Calculated properties

At the DFT-PBEsol level, InHBr in Immm, orthorhombic (remark: without LO-TO splitting) shows a top optical phonon of 4123 cm-1.
According to DFT-PBEsol, Ti2N (dititanium nitride) in P-3m1, trigonal (remark: without LO-TO splitting) has a top optical phonon of 593 cm-1.
According to DFT-PBEsol, AcLaTl2Se2S2 in P2/m (+2.25% shear strain between [010] and [100]) (remark: without LO-TO splitting) has a top optical phonon of 223 cm-1.
According to r²SCAN+D3(BJ), α-Bi2SeO5 in Aem2, orthorhombic (remark: without LO-TO splitting) has a top optical phonon of 819 cm-1.
According to DFT-HSE06, Ga (gallium) in Cmcm, orthorhombic (remark: without LO-TO splitting) has a top optical phonon of 190 cm-1. In the lab, Ga (Cmce) shows a highest zone-centre phonon of 246 cm⁻¹ (Raman scattering).
At the Stillinger-Weber (force field) level, ordered Zn0.5Cd0.25Hg0.25S0.75Se0.25 in Amm2, orthorhombic ((100) in-plane biaxial strain of +2.25%) (remark: without LO-TO splitting) shows a top optical phonon of 423 cm-1.
At the DFT-r2SCAN level, OsGa3 in P42/mnm, tetragonal ((001) in-plane biaxial strain of -1.2%) (remark: without LO-TO splitting) shows a top optical phonon of 326 cm-1.
At the DFT-r2SCAN level, MnCo3 in Pm-3m (remark: without LO-TO splitting) shows a top optical phonon of 309 cm-1.
At the PET-OMAD-S (machine-learned potential) level, LaPd2Si in R-3m, rhombohedral (keeping the LaPd2Ga lattice) (remark: without LO-TO splitting) shows a top optical phonon of 238 cm-1.
At the DFT-PBEsol level, LuMoO4Cl in P-1, triclinic ((001) in-plane biaxial strain of -1%) (remark: without LO-TO splitting) shows a top optical phonon of 961 cm-1.
According to DFT-r2SCAN, PbB2HfS6 in R-3, rhombohedral (remark: without LO-TO splitting) has a top optical phonon of 820 cm-1.
According to DFT-r2SCAN, CaPbWO6 in P312, trigonal (keeping the SrPbWO6 lattice) (remark: without LO-TO splitting) has a top optical phonon of 743 cm-1.
At the DFT-r2SCAN level, ordered HgSnAs1.5Sb0.5 in C2, monoclinic (remark: without LO-TO splitting) shows a top optical phonon of 219 cm-1.
At the DFT-r2SCAN level, Cs3Ag2Cl in P4/mmm, tetragonal (remark: without LO-TO splitting) shows a top optical phonon of 110 cm-1.
According to DFT-PBEsol, w-boron nitride (remark: without LO-TO splitting) has a top optical phonon of 1116 cm-1. As measured, BN (hexagonal, AA' stacking, P63/mmc) has a highest zone-centre phonon of 1367 cm⁻¹ (infrared spectroscopy).
At the DFT-r2SCAN level, CaLiBi in I4/mmm, tetragonal (keeping the CaMgBi lattice) (remark: without LO-TO splitting) shows a top optical phonon of 286 cm-1.
At the PET-MAD-S 1.6+D3(BJ) (machine-learned potential) level, ordered Zn0.25Hg0.75Te in P-43m, cubic (remark: without LO-TO splitting) shows a top optical phonon of 174 cm-1.
At the DFT-r2SCAN level, Ni2Ag3 in R-3m, rhombohedral (keeping the Pt2Ag3 lattice) (remark: without LO-TO splitting) shows a top optical phonon of 162 cm-1.
At the DFT-r2SCAN level, chalcopyrite silver gallium sulfide in I-42d, tetragonal (+1.5% strain along [001], no Poisson relaxation) (remark: without LO-TO splitting) shows a top optical phonon of 351 cm-1. Experimentally, unstrained AgGaS2 (I-42d) has a highest zone-centre phonon of 368 cm⁻¹ (a transverse E mode).
At the DFT-r2SCAN level, anti-ThCr2Si2-type La2BiO2 ((001) in-plane biaxial strain of -1.6%) (remark: without LO-TO splitting) shows a top optical phonon of 450 cm-1.
At the DFT (LDA) level, Cu2ZnTiS2Se2 in Fmm2, orthorhombic (remark: without LO-TO splitting) shows a top optical phonon of 422 cm-1.
At the MACE-MPA-0 (machine-learned potential) level, ordered Ga0.8Al0.2P0.8Sb0.2 in Imm2, orthorhombic ((001) in-plane biaxial strain of -2%) (remark: without LO-TO splitting) shows a top optical phonon of 428 cm-1.
According to DFT-r2SCAN, Hf3N4 (hafnium(IV) nitride) in C2/m, monoclinic (remark: without LO-TO splitting) has a top optical phonon of 779 cm-1.
According to DFT-PBEsol, Ca4GaSb in P4/mmm, tetragonal (remark: without LO-TO splitting) has a top optical phonon of 209 cm-1.
According to DFT-PBEsol, BaSrGe in F-43m, cubic (remark: without LO-TO splitting) has a top optical phonon of 114 cm-1.
At the DFT-HSE06 level, ordered MgSnP1.5As0.5 in C2, monoclinic (remark: without LO-TO splitting) shows a top optical phonon of 360 cm-1.
According to BLYP, Na2CaMgAs2 in P-4m2, tetragonal (remark: without LO-TO splitting) has a top optical phonon of 250 cm-1.
At the DFT-r2SCAN level, ScHfZr3 in Cm, monoclinic (remark: without LO-TO splitting) shows a top optical phonon of 200 cm-1.
At the DFT-PBEsol level, Ca2N2F in C2/c, monoclinic ((001) in-plane biaxial strain of -2%) (remark: without LO-TO splitting) shows a top optical phonon of 1289 cm-1.
At the DFT-PBEsol level, ordered PbS0.75Se0.25 in Pmmn, orthorhombic (remark: without LO-TO splitting) shows a top optical phonon of 227 cm-1.
At the DFT-PBEsol level, SrAuCuGe2 in I-4m2, tetragonal (ε_biax = +2.25% in the (001) plane, all other strains zero) (remark: without LO-TO splitting) shows a top optical phonon of 198 cm-1.
At the DFT-PBEsol level, A-type yttrium oxide in P-3m1, trigonal ((0001) in-plane biaxial strain of +2.4%) (remark: without LO-TO splitting) shows a top optical phonon of 472 cm-1. Experimentally, unstrained Y2O3 (Ia-3) has a highest zone-centre phonon of 592 cm⁻¹ (powder, Raman).